Calculated properties

* Li₂In₂SiS₆ (space group Cc): PBE length of lattice vector a 12.273 Å, lattice parameter b 7.143 Å, length of lattice vector c 12.253 Å, beta 110.06 °; vs experimental value: a = 12.074, b = 7.022, c = 12.08 Å (single crystal, 296 K, single-crystal diffraction, on the paper's own axes)
* Ba₂V₂Te₂O₁₁ (space group P2₁/m): PBE+U length of lattice vector a 7.669 Å, lattice parameter b 7.779 Å, length of lattice vector c 9.758 Å, beta 94.06 °
* manganous sulfate (space group Cmcm): PBE0 length of lattice vector a 5.277 Å, lattice parameter b 8.129 Å, length of lattice vector c 6.882 Å; vs experimental value: a = 5.267, b = 8.046, c = 6.848 Å (diffraction, on the paper's own axes)
* C14 ScMn₂: optB86b-vdW length of lattice vector a 4.841 Å, length of lattice vector c 8.045 Å; vs experimental value: a = 5.033, c = 8.278 Å (MgZn2 type (C14))
* Nb₃Se₅Cl₇ (space group P2₁/m): revTPSS (remark: it relaxed far from the starting structure) length of lattice vector a 9.395 Å, lattice parameter b 12.648 Å, length of lattice vector c 8.894 Å, beta 116.60 °
* K₃B₆O₁₀Br (space group R3m): SCAN length of lattice vector a 10.086 Å, length of lattice vector c 8.840 Å; vs experimental value: a = 10.125, c = 8.869 Å (296 K, diffraction)
* Ba₃Gd₂P₄S₁₆ (space group Pbcn): r2SCAN+rVV10 length of lattice vector a 19.131 Å, lattice parameter b 10.272 Å, length of lattice vector c 12.658 Å; vs experimental value: a = 19.127, b = 10.28, c = 12.648 Å (293 K, diffraction, on the paper's own axes)
* potassium hydride (space group Fm3̄m): PBE+D3 length of lattice vector a 5.585 Å; vs experimental value: a = 5.7 Å (B1)
* disodium metasilicate (space group Cmc2₁): rev-vdW-DF2 length of lattice vector a 10.574 Å, lattice parameter b 6.100 Å, length of lattice vector c 4.831 Å; vs experimental value: a = 10.43, b = 6.02, c = 4.81 Å (diffraction, on the paper's own axes)
* body-centered cubic trisilver phosphate: BEEF-vdW length of lattice vector a 6.162 Å; vs experimental value: a = 6.01 Å (H2_1, diffraction)
* Dy2O3 (space group Ia-3): HSE06+D3 length of lattice vector a 10.509 Å; vs experimental value: a = 10.667 Å (cubic C-type (bixbyite))
* LaAl (space group Cmcm): PBE length of lattice vector a 9.479 Å, lattice parameter b 7.769 Å, length of lattice vector c 5.767 Å